First-principles data

PET-MAD-S 1.6 (machine-learned potential) run on MoCoB (Pnma), under biaxial strain of -0.5% in the (010) plane finished: V/N = 10.0 Å3/atom [experiment: unstrained MoCoB (Pnma): volume 10.26 Å³/atom (diffraction)]
r²SCAN run on W2MoO9 (Cmmm) (remark: doubtful: it includes the strain energy of another functional's geometry) finished: formation energy per atom = -2.18 eV/atom
PBEsol run on ordered Al0.5Ga0.5P (P3m1) finished: lattice parameter along the a axis = 3.847 Å, cell parameter along the c axis = 6.332 Å, D_calc = 3.247 g/cm³, average nearest-neighbor distance ⟨dNN⟩ = 2.359 Å
LDA run on ScGe2SbTe5 (P3m1) finished: V/N = 27.8 Å3/atom
HSE06@PBE run on NaCaLaBr6 (P312) (remark: doubtful) finished: calculated Eg = 7.16 eV
PBE0@PBE run on KAu3S2 (C2/m), [001] axis strained by +2.25%, remaining dimensions unchanged finished: calculated Eg = 2.76 eV
PBEsol run on alpha-lithium gallium oxide (R-3m) finished: D_calc = 5.093 g/cm³, average nearest-neighbor distance ⟨dNN⟩ = 2.038 Å, lattice parameter along the a axis = 2.916 Å, cell parameter along the c axis = 14.43 Å, Ga-site bond length averaged over the 4 nearest neighbours = 2.004 Å [experiment: a = 2.911, c = 14.47 Å (α, trigonal); LiGaO2 (orthorhombic, class 2mm, Pna21): density 4.19 g/cm³]
PET-OMat-S (machine-learned potential) run on Mo2RuCu (P4mm) finished: elastic constant C11 = 257.9 GPa, elastic constant C12 = 214.3 GPa, elastic constant C13 = 196.0 GPa, elastic constant C33 = 313.1 GPa, elastic constant C44 = -11.79 GPa
PBE run on ZnSiO3 (zinc metasilicate) (Imm2), uniaxial strain ∥ [100]: +2.4% finished: calculated Eg = 2.77 eV
PBE run on Lu2CdS4 (Fd-3m) finished: electron band mass = 0.22 m_0
r2SCAN+rVV10 run on AuH4CoO4 (P-1) (remark: doubtful: it includes the strain energy of another functional's geometry) finished: formation energy per atom = -0.86 eV/atom
PBEsol run on Fe3Pt4Ni5 (Pmmm), uniaxial strain ∥ [001]: -1.2% finished: maximum first-shell Pt–neighbour separation r_max = 2.677 Å, mean lateral strain ε_lat = 0.449 %
optB88-vdW run on TiO2 (P6222), +1% biaxial strain in the (10-10) plane finished: V/N = 20.1 Å3/atom [experiment: unstrained TiO2 (P42/mnm): volume 10.38 Å³/atom (diffraction)]
LAK run on CuZn2O3 (R3), at a pressure of 5 GPa (remark: doubtful) finished: DOS near EF (about ±0.4 eV) = 0.255 states/eV per atom, spin polarisation of the electronic states near the Fermi level = -90.82 %
r²SCAN run on Tl3Br2I (P-6m2), uniaxial strain ∥ [0001]: +1% finished: calculated minimum vertical band gap = 2.112 eV
PBE run on PtTe2 (platinum ditelluride), nanosheet finished: electron affinity = 4.04 eV
TPSS run on Hg2Mn2N (Cmmm) finished: magnetic moment per atom = 0.00 μ_B/atom
HSE06@PBE run on BaSnHf2O6 (P4/mmm), at a pressure of 10 GPa finished: calculated Eg = 4.31 eV
rVV10 run on InGe2GaSe5 (P3m1) finished: V/N = 24.3 Å3/atom
HSE06@PBE run on AlB3N4 (Imm2), at a pressure of 4.5 GPa finished: calculated Eg = 3.51 eV
PBE run on PbSe (F-43m) finished: V/N = 41.1 Å3/atom [experiment: PbSe (Fm-3m): volume 28.71 Å³/atom (diffraction)]
PET-OMat-S (machine-learned potential) run on IrPd2NiSi2 (P3m1) finished: formation energy per atom = -0.50 eV/atom
PW91 run on CaMnO3 (calcium manganate) (P63/mmc) (remark: not the ground state) finished: magnetic moment per atom = 0.60 μ_B/atom
GW (G0W0@PBE) run on fluorite cadmium(II) fluoride finished: calculated Eg = 5.41 eV [experiment: band gap 7.8 eV (an indirect gap, at an unstated temperature)]